Computed values

| crystal | symmetry | case | measured | theory | result |
|---|---|---|---|---|---|
| Ge₂SeTe | Cm, monoclinic | under biaxial strain of -1.5% in the (001) plane | - | HSE06 | lattice parameter along the a axis 7.430 Å; cell length b 3.998 Å; c-axis length 7.056 Å; theoretical density 5.852 g cm⁻³; mean distance to the closest neighbouring atom 2.676 Å; out-of-plane strain normal to (001) 1.286 % |
| Se₂Ti | P6₃mc, hexagonal | - | Se2Ti (hexagonal, P-3m1): density = 5.26 g/cm³ | r2SCAN+D3(BJ) | lattice parameter along the a axis 3.536 Å; c-axis length 12.29 Å; theoretical density 5.133 g cm⁻³; mean distance to the closest neighbouring atom 2.546 Å; min. Se–1NN distance 2.544 Å; d_max from Se to its first coordination shell 2.550 Å |
| CuMg₂S₄Sc | Fmm2, orthorhombic | - | - | HSE06 | lattice parameter along the a axis 7.871 Å; cell length b 7.872 Å; c-axis length 11.37 Å; theoretical density 2.691 g cm⁻³; mean distance to the closest neighbouring atom 2.400 Å |
| BN | P6̄m2, hexagonal | - | a = 2.504, c = 6.674 Å (α-BN, graphite type); BN (cubic, F-43m): density = 3.5 g/cm³ (298 K) | r2SCAN+rVV10 | lattice parameter along the a axis 2.502 Å; c-axis length 6.450 Å; theoretical density 2.357 g cm⁻³; mean distance to the closest neighbouring atom 1.445 Å; min. N–1NN distance 1.445 Å; d_max from N to its first coordination shell 1.445 Å |
| HfSnSe2Te2 | P3m1 | - | - | r2SCAN+D3(BJ) | lattice parameter along the a axis 3.905 Å; c-axis length 26.05 Å; theoretical density 6.857 g cm⁻³; mean distance to the closest neighbouring atom 2.788 Å; min. Hf–1NN distance 2.695 Å; d_max from Hf to its first coordination shell 2.867 Å |
| Mo₄Nb₂Ti₃ | P3̄m1, trigonal | - | - | r²SCAN | lattice parameter along the a axis 4.548 Å; c-axis length 8.215 Å; theoretical density 8.050 g cm⁻³; mean distance to the closest neighbouring atom 2.633 Å |
| IrPSi | Pmn2₁, orthorhombic | - | - | r²SCAN | lattice parameter along the a axis 2.867 Å; cell length b 5.289 Å; c-axis length 6.017 Å; theoretical density 9.146 g cm⁻³; mean distance to the closest neighbouring atom 2.322 Å; min. Si–1NN distance 2.297 Å |
| BaP₁₀Si₇ | P1, triclinic | - | a = 6.154, b = 8.042, c = 8.14 Å (single crystal, single-crystal X-ray diffraction, on the paper's own axes) | HSE06 | lattice parameter along the a axis 6.194 Å; cell length b 8.125 Å; c-axis length 8.178 Å; theoretical density 2.904 g cm⁻³; mean distance to the closest neighbouring atom 2.291 Å; min. P–1NN distance 2.189 Å |
| HfPtS₃Te | P3m1, trigonal | +1.5% uniaxial deformation along [0001] | - | r2SCAN+rVV10 | lattice parameter along the a axis 3.692 Å; c-axis length 11.80 Å; theoretical density 7.123 g cm⁻³; mean distance to the closest neighbouring atom 2.531 Å; min. Hf–1NN distance 2.545 Å; d_max from Hf to its first coordination shell 2.564 Å |
| Zr2Mo2CN3 | Imm2 | +1% uniaxial strain along [010] | - | r²SCAN | lattice parameter along the a axis 3.012 Å; cell length b 11.64 Å; c-axis length 5.239 Å; theoretical density 7.742 g cm⁻³; mean distance to the closest neighbouring atom 2.195 Å; min. C–1NN distance 2.123 Å |
| Pb2CdSnS4 | Pmm2 | - | - | r²SCAN | lattice parameter along the a axis 4.073 Å; cell length b 5.855 Å; c-axis length 8.231 Å; theoretical density 6.546 g cm⁻³; mean distance to the closest neighbouring atom 2.828 Å |
| C14H6Br2O2 | P-1 | - | - | rVV10 | lattice parameter along the a axis 7.213 Å; cell length b 7.939 Å; c-axis length 11.19 Å; theoretical density 2.207 g cm⁻³; mean distance to the closest neighbouring atom 1.259 Å; min. C–1NN distance 1.088 Å |
| C6H8N10O10 | P-1 | +0.5% biaxial strain in the (001) plane | C6H8N10O10 (P-1): a = 6.713, b = 6.77, c = 8.138 Å (173 K, X-ray diffraction, on the paper's own axes) | HSE06+D3 | lattice parameter along the a axis 6.742 Å; cell length b 6.791 Å; c-axis length 8.131 Å; theoretical density 1.831 g cm⁻³; mean distance to the closest neighbouring atom 1.202 Å; min. H–1NN distance 1.020 Å |
| Ba₂Ni₃Pt | R3̄m, rhombohedral | -1% uniaxial deformation along [0001] | - | r²SCAN | lattice parameter along the a axis 5.471 Å; c-axis length 12.98 Å; theoretical density 9.565 g cm⁻³; mean distance to the closest neighbouring atom 2.823 Å; min. Ba–1NN distance 3.112 Å; d_max from Ba to its first coordination shell 3.325 Å |
| CoPt₆Sn | P4/mmm, tetragonal | under biaxial strain of +2% in the (001) plane | - | GGA-PBEsol | lattice parameter along the a axis 3.996 Å; c-axis length 7.668 Å; theoretical density 18.29 g cm⁻³; mean distance to the closest neighbouring atom 2.733 Å; min. Co–1NN distance 2.703 Å; d_max from Co to its first coordination shell 2.825 Å |
| Au₂CoInPd | P3m1, trigonal | - | - | r²SCAN | lattice parameter along the a axis 4.309 Å; c-axis length 5.672 Å; theoretical density 12.27 g cm⁻³; mean distance to the closest neighbouring atom 2.677 Å; min. Au–1NN distance 2.586 Å; d_max from Au to its first coordination shell 2.928 Å |
| orthorhombic Al₆Mn | - | -1.6% uniaxial deformation along [010] | Al6Mn (Cmcm): a = 7.552, b = 6.498, c = 8.87 Å (on the paper's own axes); unstrained Al6Mn (Cmcm): density = 3.27 g/cm³ (single crystal, contains slight Zn, Zn0.03Mn0.96Al6) | r²SCAN | lattice parameter along the a axis 7.492 Å; cell length b 6.302 Å; c-axis length 8.792 Å; theoretical density 3.470 g cm⁻³; mean distance to the closest neighbouring atom 2.470 Å; min. Mn–1NN distance 2.397 Å |
| Fe₂MnNi₅Pt₂ | P4mm, tetragonal | - | - | GGA-PBEsol | lattice parameter along the a axis 2.615 Å; c-axis length 17.42 Å; theoretical density 11.86 g cm⁻³; mean distance to the closest neighbouring atom 2.506 Å |
| Al₈Cu | I4/mmm, tetragonal | under biaxial strain of +2% in the (001) plane | - | r²SCAN | lattice parameter along the a axis 8.548 Å; c-axis length 3.885 Å; theoretical density 3.269 g cm⁻³; mean distance to the closest neighbouring atom 2.769 Å; min. Cu–1NN distance 2.758 Å; d_max from Cu to its first coordination shell 2.819 Å |
| Ag₂Se₂SiTe₂Zn | C2, monoclinic | - | - | r²SCAN | lattice parameter along the a axis 13.93 Å; cell length b 5.829 Å; c-axis length 5.788 Å; theoretical density 5.579 g cm⁻³; mean distance to the closest neighbouring atom 2.476 Å; interaxial angle β in the conventional cell 113.9 ° |
| AsCd₆Cs₃P₅Rb₃ | P31m, trigonal | -2.25% uniaxial deformation along [11̄00] | - | HSE06 | lattice parameter along the a axis 7.604 Å; c-axis length 11.25 Å; theoretical density 4.528 g cm⁻³; mean distance to the closest neighbouring atom 2.947 Å; min. Cs–1NN distance 3.836 Å; d_max from Cs to its first coordination shell 3.940 Å |
| As₃Pd₄Sr₂ | I4̄m2, tetragonal | pressure: 4 GPa | - | r²SCAN | lattice parameter along the a axis 4.276 Å; c-axis length 19.74 Å; theoretical density 7.596 g cm⁻³; mean distance to the closest neighbouring atom 2.623 Å; min. As–1NN distance 2.386 Å; d_max from As to its first coordination shell 2.876 Å |
| CuFSeSr | P4/nmm, tetragonal | - | a = 4.063, c = 8.842 Å (diffraction) | r²SCAN | lattice parameter along the a axis 4.054 Å; c-axis length 8.849 Å; theoretical density 5.689 g cm⁻³; mean distance to the closest neighbouring atom 2.497 Å; min. Cu–1NN distance 2.514 Å; d_max from Cu to its first coordination shell 2.514 Å |
| RhSbSe4 | C2/m | - | - | rVV10 | lattice parameter along the a axis 11.77 Å; cell length b 3.831 Å; c-axis length 6.628 Å; theoretical density 6.115 g cm⁻³; mean distance to the closest neighbouring atom 2.575 Å; interaxial angle β in the conventional cell 100.9 ° |